rVV10 predicts that infinite-layer LaNiO2 has an average volume per atom of 13.6 A^3/atom.

r²SCANh gives 2H-tungsten(IV) selenide an average volume per atom of 21.6 A^3/atom. As measured, it has a volume of 20.26 Å³/atom (diffraction).

PET-MAD (a learned potential that was trained on r²SCAN), at its own relaxed structure and not DFT's gives Pt2Al3 intermetallic (space group P-3m1, No. 164) an average volume per atom of 16.0 A^3/atom.

vdW-DF-cx predicts that alpha-sodium vanadium trioxide (space group C2/c, No. 15) has an average volume per atom of 14.2 A^3/atom. In the lab, NaVO3 (Cc) shows a volume of 13.74 Å³/atom (diffraction).

DFT-HSE06 predicts that Ni3Ti-type ZrPd3 has an average volume per atom of 15.9 A^3/atom. Measurements on it find a volume of 15.74 Å³/atom (diffraction).

PBE0 predicts that cubic Laves phase LaRh2 has an average volume per atom of 18.4 A^3/atom. In the lab, LaRh2 (Fd-3m) shows a volume of 18.49 Å³/atom (diffraction).

r²SCAN0 predicts that lanthanum cobalt germanide (LaCoGe3) (space group I4mm, No. 107) has an average volume per atom of 18.4 A^3/atom. Experiment gives LaCoGe3 (I4mm) a volume of 18.67 Å³/atom (diffraction).

rev-vdW-DF2 gives skutterudite CeFe4P12 an average volume per atom of 13.8 A^3/atom.

revPBE+D3 gives marcasite ruthenium diphosphide an average volume per atom of 14.0 A^3/atom. When it is measured, the volume is 14.42 Å³/atom (diffraction).

revPBE+D3 gives Ba2YInTe5 (space group Cmc21) an average volume per atom of 34.8 A^3/atom. Experimentally, it has a volume of 35.49 Å³/atom (153 K, diffraction).

AM05 predicts that cerium copper silicide (CeCu2Si2) (space group I4/mmm, No. 139) has an average volume per atom of 15.7 A^3/atom. In the lab, it shows a volume of 16.59 Å³/atom (198 K, diffraction).

rVV10 predicts that rutile-type nickelous fluoride has an average volume per atom of 11.4 A^3/atom. Experimentally, it has a volume of 11.11 Å³/atom (diffraction).

vdW-DF2 predicts that RuIn3 (space group P42/mnm) has an average volume per atom of 25.6 A^3/atom.

r²SCANh gives La3Ni intermetallic (space group Pnma, No. 62) an average volume per atom of 31.3 A^3/atom.

r²SCAN-L gives Pd3Pb (space group Pm-3m) an average volume per atom of 17.3 A^3/atom. Measurements on it find a volume of 16.16 Å³/atom (diffraction).

vdW-DF2 gives antimonselite (diantimony triselenide) an average volume per atom of 32.9 A^3/atom. In experiments on Sb2Se3 (Pnma), the volume is 27.09 Å³/atom (diffraction).

B3LYP predicts that tin tantalum oxide (Sn2Ta2O7) (space group Fd-3m, No. 227) has an average volume per atom of 14.0 A^3/atom. Experiment gives it a volume of 13.04 Å³/atom (diffraction).

SCAN gives cubic aluminium nitride (space group F-43m, No. 216) an average volume per atom of 10.4 A^3/atom. Measurements on AlN (P63mc) find a volume of 10.43 Å³/atom (diffraction).

DFT-r2SCAN predicts that EuCd2P2 (space group P-3m1) has an average volume per atom of 23.1 A^3/atom.

SCAN predicts that Sr2CdGe2OS6 (space group P-421m) has an average volume per atom of 24.0 A^3/atom.

AM05 gives manganese(II) aluminate spinel (space group Fd-3m, No. 227) an average volume per atom of 9.8 A^3/atom.

rVV10 gives barium yttrium gallium telluride (Ba2YGaTe5) (space group Cmc21, No. 36) an average volume per atom of 36.5 A^3/atom. Experiment gives it a volume of 34.73 Å³/atom (153 K, diffraction).

r²SCANh gives ScSI (space group Pmmn) an average volume per atom of 31.1 A^3/atom.

DFT-r2SCAN predicts that AuCu3-type TmIn3 has an average volume per atom of 23.9 A^3/atom. Experimentally, it has a volume of 23.72 Å³/atom (diffraction).